Computed values

| compound | symmetry | case | theory | remark | work function [eV] | experimental value |
|---|---|---|---|---|---|---|
| RuCoAl$_2$ | P4/mmm | (110) slab, 6.2 Å film | DFT-PBE | - | 4.8 | - |
| Co$_2$NiSi$_6$ | I4/mmm | (100) slab, 5.6 Å film | r2SCAN+rVV10 | doubtful: the cells may differ in a second way, such as a distortion that only some of them made, so their differences needn't come from the stated change | 4.9 | - |
| MnAlGe | - | (100)-oriented slab, about 8 Å thick, with Cr for the outermost Mn | optB86b-vdW | - | 4.6 | - |
| Sb2SeTe2 | - | As substituting for Se (6-fold site) in a sheet, 1 in 4 | DFT (LDA) | doubtful | 5.2 | - |
| Pt3Zn | - | (111) film, about 9 Å thick, with Ga for the outermost Zn | DFT-PBEsol | - | 5.2 | - |
| RuFe$_2$Pd | P4/mmm | (110) slab, 8.4 Å film | DFT-PBEsol | not the ground state | 4.8 | - |
| CuBiOTe | P4/nmm | (100) slab, 4.0 Å film | DFT-PBEsol | - | 3.8 | - |
| TaNbC$_2$ | P$\bar{6}$m2 | (11$\bar{2}$0) slab, 7.4 Å film | WC | - | 4.1 | - |
| AuBi2 | Fm-3m | (111) surface, 12.3 Å film | DFT-PBEsol | - | 4.1 | - |
| NiSi | Pmmn | (100) slab, 8.8 Å film | optB88-vdW | - | 4.9 | NiSi (Pnma): work function 4.7 eV |
| VSnSe$_4$ | P2/m | ultrathin sheet, 2 layers | DFT (LDA) | - | 5.7 | - |
| fcc Hf | - | (110) slab, 18.7 Å film | DFT-PBE | - | 2.8 | Hf (P63/mmc): work function 3.65 eV (polycrystal, preferred literature value) |
| TiCrC$_2$ | R$\bar{3}$m | (11$\bar{2}$0) slab, 5.9 Å film | DFT-PBEsol | doubtful | 4.3 | - |
| Ag$_2$NiSn | Pmn2$_1$ | (100) slab, 9.1 Å film | DFT-PBEsol | - | 4.6 | - |
| HfTi$_3$ | Imm2 | (100) slab, 9.0 Å film | revPBE | - | 2.6 | - |
| MoIrCuAl$_6$ | I4mm | (100) slab, 8.0 Å film | DFT-PBE | - | 4.3 | - |
| WC-type NbN | P$\bar{6}$m2 | (11$\bar{2}$0) slab, 10.3 Å film | PW91 | - | 4.1 | NbN (phase not stated): work function 3.92 eV |
| HfNbCrN$_3$ | P3m1 | (11$\bar{2}$0) slab, 4.8 Å film | DFT-PBE | doubtful | 3.6 | - |
| Al2GeI2 | - | P substituting for Ge in a sheet, 1 in 7 | DFT (LDA) | - | 4.7 | - |
| α-Ti | P6$_3$/mmc | (0001) slab, 4.6 Å film | DFT (LDA) | - | 4.5 | work function 4.45 eV (hcp, (0001) face) |
| Ir$_2$Al$_9$ | P2$_1$/c | (001) slab, 13.1 Å film | DFT-r2SCAN | - | 4.4 | - |
| CrB-type CaSi | - | (001) slab, 7.7 Å film | revPBE+D3(BJ) | - | 3.5 | - |
| MnFeCo$_2$ | Immm | (010) slab, 8.1 Å film | DFT-PBEsol | - | 4.8 | - |
| ZrCuSi$_2$ | P4/nmm | (100) slab, 5.5 Å film | DFT-r2SCAN | - | 4.3 | - |
| BeNi | - | (110)-oriented slab, about 11 Å thick, with Ga for the outermost Be | PBE+SOC | - | 4.0 | - |
| NaAlSi | P4/nmm | (100) slab, 16.4 Å film | DFT-PBEsol | - | 3.4 | - |
| Pd | - | (10$\bar{1}$0)-oriented slab, about 9 Å thick, with Rh for the outermost Pd | DFT (LDA) | - | 5.7 | - |
| hexagonal CrSi$_2$ | - | (0001) slab, 4.2 Å film | LAK | doubtful | 4.3 | CrSi2 (P6222): work function 3.9 eV (approximate mid-value of reported values) |
| B2 VMn | - | (110) slab, 8.0 Å film | revPBE | doubtful | 4.7 | - |
| Cu$_2$GeTe$_3$ | Imm2 | (100) slab, 8.5 Å film | rev-vdW-DF2 | - | 4.9 | - |
| InTe | - | I$_\text{Te}$ in a sheet, 12.5% I | DFT-PBE | doubtful | 3.9 | - |
| graphite (C) | P6$_3$/mmc | ultrathin sheet, 5 layers | MS2 | - | 4.1 | C (graphene monolayer, P63/mmc): work function 4.4 eV (monolayer, UPS) |